Simulation summary

Within AM05, ZrHf5N6 in C2/m is found to have a cell volume per atom of 11.5 A^3/atom. In experiments on InCl (P213), the volume is 29.56 Å³/atom (diffraction). InCl in Cmcm was studied in LDA, where its cell volume per atom equals 26.2 A^3/atom.